Computed values

At the r2SCAN level, rocksalt indium phosphide shows a mean atomic volume of 20.8 Å^3/atom. In the lab, InP (F-43m) shows a volume of 25.03 Å³/atom (diffraction). At the PBEsol level, MnFeNi [Imm2, orthorhombic] (+1.2% (001) biaxial strain) (remark: doubtful: the average over energy may be far from the value at the Fermi level itself, and can even change the other way) shows a density of states N(E) averaged over approximately E_F ± 0.2 eV of 1.491 states/eV per atom. At the PET-OMAD-S (machine-learned potential) level, TiSn3S4Se4 [Cm, monoclinic] shows a mean atomic volume of 23.7 Å^3/atom. At the LDA level, NaAu2 [Fd-3m] (-0.5% biaxial strain in the (001) plane) shows a mean atomic volume of 19.1 Å^3/atom. When unstrained NaAu2 (Fd-3m) is measured, the volume is 20.16 Å³/atom (diffraction). According to PBEsol, Na2Zn2CSe [P4mm] has a mean atomic volume of 17.2 Å^3/atom. According to LDA, Si5C [P3m1, trigonal] has a mean atomic volume of 16.3 Å^3/atom. At the PBE+D3(BJ) level, TiMoS4 [P-6m2, hexagonal] (+0.75% uniaxial strain parallel to [1-100]) shows a strain energy per atom of 0.455 meV atom⁻¹ and a longitudinal stress in uniaxial tension (+) or compression (−) of 1.301 GPa. According to PBEsol, Ruddlesden-Popper strontium orthostannate [I4/mmm, tetragonal] ((001) in-plane biaxial strain of +2%, no out-of-plane cell relaxation) has a theoretical energy gap of 2.48 eV. Measurements on unstrained Sr2SnO4 (Cmce) find an optical gap of 4.6 eV (roughly, at an unstated temperature, by optical absorption). According to LDA (VWN), VSnS2Se2 [P3m1] (+1.6% biaxial strain in the (0001) plane) has a theoretical energy gap of 0.00 eV. According to LDA, ordered W0.5Mo0.5N [Pmc21, orthorhombic] (-2.4% (010) biaxial strain) has a density of states N(E) averaged over approximately E_F ± 0.2 eV of 0.422 states/eV per atom. According to r2SCAN, Rb2KVO8 [I-42m, tetragonal] has a theoretical energy gap of 1.52 eV. According to PET-OMAD-S (machine-learned potential), CSi15 [Amm2, orthorhombic] has an incompressibility of 93 GPa. At the RPBE level, B4C3 [R-3m, rhombohedral] (remark: doubtful: it includes the strain energy of another functional's geometry) shows a formation energy from the elements of 0.23 eV atom⁻¹. According to GFN1-xTB (tight binding), TaWMo2Se8 [P-6m2] has a theoretical energy gap of 0.00 eV. According to revPBE, CsSnClI2 [Pmmm, orthorhombic] (uniaxial [010] strain of -1.5%, laterally clamped) has a theoretical smallest valence-to-conduction band gap at the same k-point of 1.885 eV. According to PBE+D3(BJ), tellurium diiodide (TeI2) [P42/mnm, tetragonal] has a mean atomic volume of 46.5 Å^3/atom. At the rVV10 level, TaNbS4 [P-6m2] shows a mean atomic volume of 19.8 Å^3/atom. At the HSE06@PBE level, ordered MgSe0.25Te0.75 [P3m1, trigonal] shows a theoretical energy gap of 2.70 eV. At the PBE+U level, MnCo3P4O16 [Pm, monoclinic] shows a unit-cell parameter a of 4.861 angstrom, a unit cell dimension b of 5.959 angstrom, a c of 9.706 angstrom and a conventional unit cell angle β of 90.30 deg. At the SevenNet-l3i5 (machine-learned potential) level, Sr2NbSnO6 [P4/mmm, tetragonal] shows a VRH shear modulus G of 72.69 GPa, a polycrystalline Young's modulus (Hill) of 187.3 GPa, a stiffness matrix element C11 of 298.4 GPa, a stiffness matrix element C12 of 68.80 GPa, a stiffness matrix element C13 of 83.34 GPa and a stiffness matrix element C33 of 263.0 GPa. According to PBEsol, GeSi2O6 [C2, monoclinic] (+1.6% uniaxial strain parallel to [100]) has a distance from oxygen to the furthest atom in its first coordination sphere of 1.745 angstrom and a ⟨ε_⊥⟩ of -0.334 %. At the PBE level, an isolated sheet of Ga2Se2Te shows a density of states N(E) averaged over approximately E_F ± 0.2 eV of 0.295 states/eV per atom. At the r2SCAN level, MnNiTi2O6 [R3, rhombohedral] (remark: not the ground state) shows a highest spin moment of any atom of 4.014 μ_B. At the PBEsol level, ordered Co2Hf0.5Zr0.5Si2 [P4/mmm, tetragonal] (+2.4% uniaxial strain parallel to [110]) shows a density of states N(E) averaged over approximately E_F ± 0.2 eV of 0.588 states/eV per atom, a strain energy per atom of 6.832 meV atom⁻¹ and a longitudinal stress in uniaxial tension (+) or compression (−) of 6.594 GPa. At the AM05 level, Ag2CuSn [I-4m2] shows a density of states N(E) averaged over approximately E_F ± 0.2 eV of 0.243 states/eV per atom. According to PBE, WPt3 [I4/mmm, tetragonal] (-1.5% (001) biaxial strain) has a unit-cell parameter a of 3.860 angstrom, a c of 8.220 angstrom, a crystal density of 20.85 g/cc, an average nearest-neighbour interatomic distance of 2.730 angstrom, a shortest bond length from W to its first coordination sphere of 2.730 angstrom and a distance from tungsten to the furthest atom in its first coordination sphere of 2.819 angstrom. At the PBE level, FeSi-type PtAl (at 12 gigapascals) shows a mean atomic volume of 14.1 Å^3/atom. According to rev-vdW-DF2, SnHgSeTe [Pmn21, orthorhombic] has a mean atomic volume of 29.5 Å^3/atom. At the PBEsol level, an isolated sheet of YLuCl6 (+3% in-plane biaxial strain) shows an ionization energy of 8.32 eV. At the r2SCAN level, ordered Ta0.5Nb0.5N [Pmm2, orthorhombic] (remark: doubtful: it includes the strain energy of another functional's geometry) shows an energy difference ΔE with respect to the P-6m2 arrangement having 25% dissimilar-atom pairs of -0.894 meV atom⁻¹. At the PBE level, InVC2 [P3m1, trigonal] (-1% uniaxial strain parallel to [0001]) shows a ⟨ε_⊥⟩ of 0.230 %. At the HSE06@PBE level, Li2TaNbO6 [R-3] (at 2.5 GPa) shows a theoretical smallest valence-to-conduction band gap at the same k-point of 4.884 eV.